Simulation summary

Within GGA-PBEsol, Ni₂B in I4/mcm is found to have an incompressibility of 280 GPa. Experimentally, it has a bulk modulus of 236.8 GPa (powder, high-pressure X-ray diffraction).
Within r²SCAN, K₆Ti₂O₇ in P2₁/c is found to have an incompressibility of 37 GPa.
Within r2SCAN+D4, HgAs₂ in C2/m is found to have an incompressibility of 35 GPa.
Within r²SCAN, LiLaNi in Cmcm is found to have an incompressibility of 30 GPa.
Within r2SCAN+rVV10, AlGe2Bi in I-42d is found to have an incompressibility of 55 GPa.
AgCuIn₂Se₄ in I4̄ was studied in r2SCAN+rVV10, where its incompressibility equals 60 GPa.
Within GGA-PBEsol, L21 YbAu₂In is found to have an incompressibility of 91 GPa.
Within r²SCAN, La₂Ni₃Ga₅ in Ibam is found to have an incompressibility of 99 GPa.
Within r²SCAN, Sr2Ge2Bi in P4/mbm is found to have an incompressibility of 45 GPa.
Within r²SCAN, LaTiGe in P4/nmm is found to have an incompressibility of 64 GPa.
Within r2SCAN+U, Ca₄Mn₃O₁₀ in Pbca is found to have an incompressibility of 172 GPa.
Rh3Tl2S2 in R-3m was studied in r²SCAN, where its incompressibility equals 94 GPa.
Within r²SCAN, Mn₂Mo₃O₈ in P6₃mc is found to have an incompressibility of 173 GPa.
ScTeSe in P-1 was studied in r2SCAN+rVV10, where its incompressibility equals 53 GPa.
Mo3NiB3 in Cmcm was studied in r²SCAN, where its incompressibility equals 319 GPa.
Pb₁₆RhTi₁₅O₄₈ in I4mm was studied in r²SCAN, where its incompressibility equals 77 GPa.
LaPt₂Al₂ in I4/mmm was studied in r²SCAN, where its incompressibility equals 123 GPa.
rock-salt SnTe in Fm-3m was studied in r2SCAN+rVV10, where its incompressibility equals 47 GPa. Measurements on it find a bulk modulus of 45.7 GPa (cubic, single crystal, 80 K, from single-crystal elastic constants).
La₂GdO₃ in P3̄m1 was studied in r²SCAN, where its incompressibility equals 135 GPa.
Within r2SCAN+U, Ba₂CuScO₄ in P4/mmm is found to have an incompressibility of 97 GPa.
Sr24GaIr7O48 in P-1 was studied in r²SCAN, where its incompressibility equals 99 GPa.
α-MgAgSb was studied in r2SCAN+rVV10, where its incompressibility equals 66 GPa.
Within r²SCAN, Lu₃SeS₂ in P3̄m1 is found to have an incompressibility of 102 GPa.
Within r²SCAN, γ-TaON is found to have an incompressibility of 240 GPa.
Within r²SCAN, B2 ScRh in Pm-3m is found to have an incompressibility of 151 GPa.
WAl15Sb12As4 in R3m was studied in r2SCAN+rVV10, where its incompressibility equals 61 GPa.
Co₂Pt₃ in R3̄m was studied in r²SCAN, where its incompressibility equals 231 GPa.
Zn₃Te₂Se in Imm2 was studied in r2SCAN+rVV10, where its incompressibility equals 57 GPa.
L12 MnPd₃ in Pm3̄m was studied in r²SCAN, where its incompressibility equals 162 GPa.
α-BaZr(PO₄)₂ was studied in r²SCAN, where its incompressibility equals 61 GPa.
Within r2SCAN+rVV10, NaBa₃In in Cmcm is found to have an incompressibility of 14 GPa.
Within GGA-PBEsol, La₃MgBi₅ in P6₃/mcm is found to have an incompressibility of 56 GPa.